Calculated properties

WMo2TaAs6 (space group Cm), +3% uniaxial deformation along [010] by PET-MAD-S 1.6 (machine-learned potential) -> volume 18.3 Å³ per atom
MnO (space group R-3m), -1% uniaxial deformation along [11-20] by PET-OMat-S (machine-learned potential) (remark: doubtful) -> energy relative to the unstrained cell 0.611 meV/atom, uniaxial stress, positive in tension -1.694 GPa
Co10PrNd (space group Pmmm) by PBE -> lattice constant a 3.932 Å, lattice constant b 5.027 Å, lattice constant c 8.713 Å
GaSc2YN4 (space group I4/mmm) by SevenNet-l3i5 (machine-learned potential) -> volume 12.1 Å³ per atom
L12 Ag3Mg by PBEsol -> density of states within about 0.2 eV of the Fermi level 0.283 states/eV per atom, mean Fermi velocity 12.68 10⁵ m/s, shear modulus (Hill average) 32.74 GPa, Young's modulus (Hill average) 88.15 GPa, elastic constant C11 117.8 GPa, elastic constant C12 84.35 GPa
TiSc2SiO7 (space group Cm), under biaxial strain of -1.2% in the (001) plane by rigid-ion Morse (force field) -> energy relative to the unstrained cell 2.171 meV/atom, mean in-plane stress, positive in tension -2.388 GPa
ordered Mg0.25Zn0.75O (space group P3m1), -1% uniaxial deformation along [0001] by GW (G0W0@PBE) -> calculated band gap 2.57 eV [observed: Mg0.25Zn0.75O (alloy, wurtzite, P63mc): band gap 3.8 eV (film, 300 K, optical absorption)]
CuNiSe2S2 (space group P2/m) by PBEsol -> density of states within about 0.2 eV of the Fermi level 0.542 states/eV per atom
TaHfO4 (space group R-3m) by revPBE -> density of states within about 0.2 eV of the Fermi level 0.884 states/eV per atom
ZnSiN2 (space group R3m) by PET-MAD-S 1.6 (machine-learned potential) (remark: without LO-TO splitting) -> highest zone-center phonon frequency 1013 cm⁻¹
ThB12 (space group Fm-3m), P = 5 GPa by r2SCAN -> volume 8.3 Å³ per atom
ordered Zr0.5Ti0.5S3, 2D sheet, biaxial in-plane strain ε = +1.5% by PBEsol (remark: doubtful) -> ionization potential 5.80 eV
NbTl3Se4 (space group I-43m) by revPBE -> volume 34.1 Å³ per atom
VNaO2 (space group C2/m), under biaxial strain of +1% in the (001) plane, other dimensions fixed by PBEsol -> density of states within about 0.4 eV of the Fermi level 0.573 states/eV per atom, largest spin moment on one atom 1.528 μB, energy relative to the unstrained cell 1.664 meV/atom, mean in-plane stress, positive in tension 2.983 GPa [observed: unstrained VNaO2 (C2/m): ordered moment 0.98 μB (powder, for V)]
ScInN2 (space group P3m1), -3% biaxial strain in the (0001) plane by PBEsol -> static dielectric constant 12.2
rocksalt EuO, -0.5% uniaxial deformation along [111] by PBE+U -> net magnetic moment 3.50 μB per atom [observed: unstrained EuO (Fm-3m): saturation moment per atom 3.4 μB (ground state)]
ordered ZnTe0.25S0.25Se0.5 (space group P3m1) by r2SCAN+D3(BJ) -> calculated smallest direct gap 0.867 eV
In2Al3YN6 (space group P3m1), with the lattice vectors of YAl3Ga2N6 by PBEsol -> calculated band gap 0.93 eV
HfSeTe, 2D sheet by PBE -> electron affinity 4.86 eV
ordered Al2.5In0.5N2As (space group Cm) by LDA -> formation energy -0.76 eV per atom
VBiSe4 (space group Cm), P = 2 GPa by r2SCAN+rVV10 -> calculated band gap 0.00 eV
SnGeSi8C10 (space group Pm), +1.8% shear strain between [001] and [010] by PBEsol -> hole mass (harmonic mean over directions) 0.605 m_e, energy relative to the unstrained cell 1.503 meV/atom, shear stress 2.427 GPa
Cu5In3O4 (space group C2), under biaxial strain of +0.75% in the (100) plane by PBE -> volume 17.8 Å³ per atom
V2GeO4F2 (space group Pnma) by r2SCAN -> volume 11.3 Å³ per atom [observed: volume 11.33 Å³/atom (diffraction)]
FeLi2Te2 (space group P-4m2) by PBE (remark: not the ground state) -> spin polarisation near the Fermi level -94.71 %
H2FeO2, sheet, +1% biaxial strain in its plane by HSE06 -> ionization potential 2.59 eV
TiPbBa2O6 (space group Fm-3m) by PBE (remark: doubtful) -> hole mass (harmonic mean over directions) 1.158 m_e
MoS2, 2D sheet, biaxial in-plane strain ε = -1% by GFN1-xTB (tight binding) -> energy relative to the unstrained cell 2.176 meV/atom, mean in-plane stress, positive in tension -1.101 N/m
AgTi3 (space group Pm-3m) by PBEsol -> bulk modulus 126 GPa
PbMgPAs (space group R3m) by PET-MAD-S 1.6 (machine-learned potential) -> shear modulus (Hill average) 19.36 GPa, Young's modulus (Hill average) 51.11 GPa, elastic constant C11 78.73 GPa, elastic constant C12 41.48 GPa, elastic constant C13 25.36 GPa, elastic constant C33 84.44 GPa
Fe5CdO8 (space group F-43m), at 6 GPa by PBE -> net magnetic moment 1.00 μB per atom
TiSeTe, sheet by PBEsol (remark: doubtful) -> work function 5.02 eV